First-principles data

| crystal | space group | functional | remark | result | measured |
|---|---|---|---|---|---|
| sodium niobium oxide (NaNbO₃) | Amm2 | DFT-PBEsol | - | average high-frequency dielectric constant 5.351 | - |
| lithium gallium oxide (LiGaO₂) | P3m1 | DFT-PBE | doubtful | average high-frequency dielectric constant 3.826; isotropically averaged refractive index n(λ → ∞) 1.956 | LiGaO2 (Pna21): electronic permittivity 3.03 (along a, by spectroscopic ellipsometry), refractive index 1.7578 (single crystal, at 660 nm, middle principal value) |
| ordered In₀.₅Ga₀.₂₅Al₀.₂₅As | Cm | DFT (r2SCAN) | doubtful | average high-frequency dielectric constant 11.10; isotropically averaged refractive index n(λ → ∞) 3.331 | - |
| cubic gallium(III) nitride | - | PW91 | - | average high-frequency dielectric constant 6.154; isotropically averaged refractive index n(λ → ∞) 2.481; birefringence (n_e − n_o) 0.000 | electronic permittivity 5.35 (zinc blende, single crystal, 300 K), refractive index 2.3 (zinc blende, infrared) |